DFT results

1. Al2PBi (R3m): SCAN (remark: doubtful: it includes the strain energy of another functional's geometry) heat of formation -0.21 eV per atom
2. LiAgClBr (P4/mmm), +1.2% biaxial strain in the (100) plane: GGA-PBE volume per atom 22.2 Å³ per atom
3. NbScSi4 (I4/mmm): revTPSS near-Fermi-level density of states (DOS, window half-width ≈ 0.2 eV) 0.526 states/eV per atom
4. TaBaO3 (P4/mmm), at 4 GPa: GGA-PBE calculated density 8.843 g cm⁻³, mean nearest-neighbour (NN) spacing 2.218 angstrom, Ta-site bond length averaged over the 6 nearest neighbours 2.049 angstrom
5. NbVNa2O6 (Fm-3m): rSCAN volume per atom 11.4 Å³ per atom
6. ZB indium arsenide, +3% biaxial strain parallel to (110): GFN1-xTB (tight binding) lowest q = 0 optical phonon frequency ν_opt (minus sign if imaginary) 211.3 1/cm
7. MgAg2 (Fd-3m): r²SCAN near-Fermi-level density of states (DOS, window half-width ≈ 0.2 eV) 0.386 states/eV per atom, G_Hill 26.74 GPa, E_VRH 72.07 GPa, elastic stiffness coefficient c11 103.0 GPa, elastic stiffness coefficient c12 66.87 GPa, elastic stiffness coefficient c44 34.75 GPa
8. kesterite CZTSe (I-4), uniaxial [001] strain of -1.5%: GGA-PBE unit-cell parameter a 5.802 angstrom, lattice parameter c 11.35 angstrom, calculated density 5.449 g cm⁻³, mean nearest-neighbour (NN) spacing 2.466 angstrom, d_min(Sn–first shell) 2.618 angstrom, first-shell Sn bond distance (max.) 2.618 angstrom [measured: unstrained Cu2ZnSnSe4 (tetragonal, I-4): a = 5.681 Å, density 5.68 g/cm³]
9. ZrTiP2Cl2, sheet, +1% biaxial strain in its plane: PET-OMAD-S (machine-learned potential) strain energy 2.270 meV/atom, mean normal membrane stress (tension positive) 1.206 N/m
10. AlInB2N4 (Pm): PBE0 calculated smallest valence-to-conduction band gap at the same k-point 2.717 eV
11. InGaN2 (R3m): RPBE calculated smallest valence-to-conduction band gap at the same k-point 0.311 eV [measured: In0.5Ga0.5N (alloy, wurtzite, P63mc): band gap 1.75 eV (film, 295 K, optical absorption)]
12. InGaBN3 (I4mm): SevenNet-0 (machine-learned potential) lowest q = 0 optical phonon frequency ν_opt (minus sign if imaginary) -768.2 1/cm
13. Pd4Ni3 (R-3m), spins alternating (11-20) planes: GGA-PBEsol calculated band gap E_g 0.00 eV
14. GaIn2PAs2 (Imm2), +0.5% biaxial strain parallel to (100): GGA-PBE strain energy 0.468 meV/atom, half-trace of the in-plane stress tensor (compression negative) 0.588 GPa
15. CuAgRbBr4 (P4/nmm): GGA-PBE near-Fermi-level density of states (DOS, window half-width ≈ 0.4 eV) 0.219 states/eV per atom
16. ZrSi3O8 (P-4m2), at 12 GPa: MACE-MPA-0 (machine-learned potential) volume per atom 9.8 Å³ per atom
17. niobium diselenide (NbSe2), 2D form: GGA-PBE work function φ 4.90 eV
18. FeLiS2 (P-3m1): GGA-PBE calculated band gap E_g 0.00 eV
19. rhombohedral TaBiBa2O6: HSE06@PBE calculated band gap E_g 3.69 eV [measured: TaBiBa2O6 (R-3): band gap 3.2 eV (film, 40 nm, optical absorption)]
20. In5P2As3 (R3m): GFN1-xTB (tight binding) G_Hill 17.70 GPa, E_VRH 48.24 GPa
21. TaWS2Se2 (P-6m2): GGA-PBE near-Fermi-level density of states (DOS, window half-width ≈ 0.2 eV) 0.432 states/eV per atom
22. AlInN2 (Pna2_1), uniaxial [010] strain of +2%: GGA-PBE electron effective mass m* 0.18 mₑ
23. zinc-blende CuCl (F-43m), +4.5% uniaxial strain along [110]: GFN1-xTB (tight binding) calculated band gap E_g 1.71 eV [measured: unstrained CuCl (γ, F-43m): band gap 3.39 eV]
24. Cu3Mn2 (C2/m), +1% biaxial strain parallel to (001): GGA-PBEsol volume per atom 12.0 Å³ per atom